First-principles data

| Compound | Symmetry | Case | Theory | Remark | Result | measured |
|---|---|---|---|---|---|---|
| CaO6SnSrTi | I-4 | biaxial ε_∥ = -0.5%, (100) plane | PBE | - | energy relative to the unstrained cell 0.697 meV/atom; mean in-plane stress, positive in tension -1.583 GPa | - |
| LaLuO3 | R-3c | at 16 GPa | HSE06@PBE | - | computed smallest direct gap 6.440 eV | LaLuO3 (Pnma): optical gap = 5.6 eV (at an unstated temperature, on a single crystal) |
| AuI (gold(I) iodide) | P42/ncm | biaxial ε_∥ = +3%, (001) plane | PBE0 | - | computed band gap 2.87 eV | - |
| AlAs (aluminum arsenide) | - | - | PBE | - | volume 23.5 Å³ per atom | volume = 22.67 Å³/atom (diffraction) |
| zinc-blende boron phosphide | - | biaxial ε_∥ = +2.25%, (001) plane | PBE | - | lowest optical phonon at the zone centre (negative if imaginary) 769.1 cm⁻¹; mean electronic relative permittivity 9.205 | unstrained BP (zinc-blende, F-43m): electronic permittivity = 8.2 |
| 2H-molybdenum ditelluride | P63/mmc | +2% biaxial strain in (0001), no Poisson relaxation | rev-vdW-DF2 | - | energy relative to the unstrained cell 9.185 meV/atom; mean in-plane stress, positive in tension 2.890 GPa | - |
| Cu4O8SbV3 | C2/m | - | r²SCAN | - | net magnetic moment 0.12 μB per atom | - |
| ScTaS2 | P-3m1 | +4.5% biaxial strain in the (11-20) plane, other dimensions held | PBE | doubtful | density of states within about 0.2 eV of the Fermi level 0.307 states/eV per atom; mean Fermi velocity 2.847 10⁵ m/s | - |
| Pt4GeV | P-6m2 | -2.4% biaxial strain in the (0001) plane | AM05 | - | net magnetic moment 0.17 μB per atom | - |
| Ba2InTaO6 | P4/mmm | - | PBE | - | volume 14.9 Å³ per atom | - |
| BaFe2HfO6 | R3 | biaxial ε_∥ = -3.6%, (0001) plane | PBE+U | - | computed smallest direct gap 1.778 eV | - |
| zinc-blende GaSb | F-43m | - | LDA | - | shear modulus (Hill average) 34.55 GPa; Young's modulus (Hill average) 85.90 GPa; elastic constant C11 88.44 GPa; elastic constant C12 39.42 GPa; elastic constant C44 43.48 GPa; Poisson's ratio (Hill average) 0.243 | shear modulus = 34.2 GPa (isotropic average of measured elastic constants), Young's modulus = 76 GPa (cubic, 298 K), C11 = 88.34 GPa (single crystal, 300 K), C12 = 40 GPa, C44 = 43.16 GPa (298 K, ultrasonic wave velocities), Poisson's ratio = 0.3 (sphalerite) |
| AlCuIr | P3m1 | - | PBEsol | - | volume 13.4 Å³ per atom | - |
| AgAsO3 | R3m | - | r2SCAN0 | - | computed smallest direct gap 2.768 eV | - |
| L10 NiFe | P4/mmm | +1% biaxial strain in the (001) plane | PBE | - | density of states within about 0.2 eV of the Fermi level 0.652 states/eV per atom; mean Fermi velocity 4.440 10⁵ m/s; spin polarisation near the Fermi level -49.71 %; largest spin moment on one atom 2.659 μB; energy relative to the unstrained cell 1.968 meV/atom; mean in-plane stress, positive in tension 2.866 GPa | unstrained Fe0.5Ni0.5 (alloy, Fm-3m): ordered moment = 2.6 μB (for Fe, neutron diffraction and magnetometry) |
| Fe4N (tetrairon nitride) | Pm-3m | - | PBE | - | net magnetic moment 1.67 μB per atom | saturation moment per atom = 1.77 μB (γ′, antiperovskite, 0 K) |